Task: estimate the LDA result for rock-salt potassium chloride [Fm-3m, no. 225] (on the lattice of TlCl).
Answer: computed E_g^dir 4.896 eV
When unstrained KCl (NaCl structure, Fm-3m) is measured, the band gap is 8.5 eV (approximate value).

Q: What does HISS give for h-boron nitride [P63/mmc, no. 194] (+1.5% shear strain between [11-20] and [1-100])?
A: The computed E_g^dir is 6.722 eV.
Experimentally, BN (hexagonal layered, P63/mmc) has a smallest direct gap of 6.36 eV (film, 300 K, photocurrent excitation spectroscopy).

Q: What does HSE06 give for GaNbO4 [F-43m] (+0.75% uniaxial strain along [110])?
A: The computed E_g^dir is 6.564 eV.

Task: estimate the r²SCAN+rVV10 result for WPtBaO6 [P312, no. 149].
Answer: computed E_g^dir 2.141 eV